DFT results

compound, space group, system, functional, remark, top optical phonon [cm⁻¹], observed
LaGaBi2O6, R3, -, PBE, without LO-TO splitting, 554, -
AlGa3InP5, "R3m, No. 160", +2.25% biaxial strain in the (0001) plane, r2SCAN, without LO-TO splitting, 450, -
TiZrBa2O6, "Amm2, No. 38", +1% biaxial strain in the (100) plane, rigid-ion Morse (force field), doubtful; without LO-TO splitting, 820, -
dibismuth tritelluride (Bi2Te3), -, "isolated sheet, -1% biaxial strain in its plane", PBE, without LO-TO splitting, 144, -
Al2NiRu, "P4/mmm, No. 123", +0.8% biaxial strain in the (001) plane, PBE, without LO-TO splitting, 377, -
willemite-II Si3N4, I-43d, "-4.5% biaxial strain in the (110) plane, other dimensions held", PBEsol, without LO-TO splitting, 1049, unstrained Si3N4 (P63/m): highest zone-centre phonon = 1047 cm⁻¹ (Raman)
silver antimony disulfide (AgSbS2), "R3m, No. 160", -, r2SCAN, without LO-TO splitting, 316, -
Ge3Sn3N8, Pm, -, PET-OMat-S+D3(BJ) (machine-learned potential), without LO-TO splitting, 825, -
MoW3S8, "P-6m2, No. 187", +0.5% uniaxial strain along [1-100], CHGNet 0.3.0+D3(BJ) (machine-learned potential), without LO-TO splitting, 421, -
WC, P63mc, -, PET-OMat-S (machine-learned potential), without LO-TO splitting, 685, -
AlB2P2As, I-4m2, -, PBEsol, without LO-TO splitting, 693, -
Pd2PtFe, "F-43m, No. 216", -, EAM (force field), without LO-TO splitting, 200, -
Sc2CdO4, "Fd-3m, No. 227", -, PBE, without LO-TO splitting, 607, -
PbSiC2, "P3m1, No. 156", -, PBE, without LO-TO splitting, 775, -
Ta2SrBaO6, "P4/mmm, No. 123", -, MACE-MPA-0 (machine-learned potential), without LO-TO splitting, 568, -
ZnCdSe2, "P3m1, No. 156", at 6 GPa, PET-MAD-S 1.6 (machine-learned potential), without LO-TO splitting, 242, -
NiRu, P4/mmm, on the lattice of NiFe, PET-OMat-S (machine-learned potential), without LO-TO splitting, 301, -
2H-CuYO2, -, at 9 GPa, PBE, without LO-TO splitting, 758, -
Hf3SrBa2O9, "P-3m1, No. 164", -, MACE-MPA-0 (machine-learned potential), without LO-TO splitting, 770, -
rock-salt nickelous oxide, -, on the lattice of MnO, MACE-MPA-0 (machine-learned potential), without LO-TO splitting, 176, "NiO (Fm-3m): highest zone-centre phonon = 399 cm⁻¹ (at room temperature, by infrared reflectivity, on a single crystal)"
SnSiO4, "P321, No. 150", -, LDA, without LO-TO splitting, 1173, -
CaH2O2, -, "isolated sheet, +3% biaxial strain in its plane", PW91, without LO-TO splitting, 3864, -
IrPtSi2, Pmm2, -, PBEsol, without LO-TO splitting, 385, -
Na2FBr, R-3m, -, PBEsol, without LO-TO splitting, 233, -
SiTi, Fm-3m, -, CHGNet 0.3.0 (machine-learned potential), without LO-TO splitting, 455, -
HfSiO4, Cmmm, on the lattice of GeSiO4, PBEsol, without LO-TO splitting, 1069, "unstrained HfSiO4 (I41/amd): highest zone-centre phonon = 1022 cm⁻¹ (powder, Raman spectroscopy)"
ThGeO4, I41/amd, -, r2SCAN, without LO-TO splitting, 827, -
hexagonal cadmium(II) selenide, -, "+1.5% biaxial strain in the (0001) plane, other dimensions held", PBEsol, without LO-TO splitting, 178, -
Al3P2As, "Imm2, No. 44", -, PBE, without LO-TO splitting, 426, -
CrMoN2, P4/mmm, -, PET-OMat-S (machine-learned potential), without LO-TO splitting, 450, -
AgBiNb4O12, P-1, -, SevenNet-0 (machine-learned potential), without LO-TO splitting, 914, -
In2PAs, P-4m2, +4.5% uniaxial strain along [001], PBEsol, without LO-TO splitting, 288, -